Simulation summary

Crystal; Symmetry; System; Theory; Remark; Result; observed
orthorhombic CuSrO2; -; +2% [010] uniaxial strain; r2SCAN meta-GGA; -; "distance from O to its farthest first-shell neighbor 1.962 angstrom; mean strain normal to the load axis -0.730 %"; -
Sn2VSe6; C2/m, no. 12; +2% [010] uniaxial strain; MS-PBEl; -; net magnetic moment μ 0.13 μB per atom; -
NiS2; P63mc, no. 186; -1.2% [11-20] uniaxial strain; r2SCAN+D3(BJ); -; "near-Fermi-level density of states (DOS, window half-width ≈ 0.2 eV) 0.300 states/eV per atom; energy relative to the unstrained structure 1.194 meV/atom; stress along the uniaxial loading direction (positive for tension) -1.990 GPa"; -
Rb2SCl4Br2; I4/mmm, no. 139; -; DFT (PBEsol); -; "stiffness matrix element C13 10.50 GPa; stiffness matrix element C33 20.29 GPa; stiffness matrix element C44 9.79 GPa; Hill-averaged Poisson ratio 0.263; longitudinal sound speed in the polycrystalline material 2.711 km s⁻¹; polycrystalline transverse sound velocity 1.537 km s⁻¹"; -
MgAu2SiS3Se; Cm, no. 8; -; DFT (PBEsol); without LO-TO splitting; highest optical phonon frequency at Γ 478 1/cm; -
C22H19NOSe; P1; at 2 GPa; HSE06+D3(BJ); doubtful: the cell isn't fully relaxed; lowest zone-centre optic mode frequency (negative when imaginary) 45.81 1/cm; -
Cu8V; I4/mmm, no. 139; keeping the VRh8 lattice; HSE06 hybrid DFT; -; net magnetic moment μ 0.41 μB per atom; -
fcc Cu; -; -; r2SCAN meta-GGA; -; atomic volume 11.5 A^3/atom; volume = 11.81 Å³/atom (diffraction)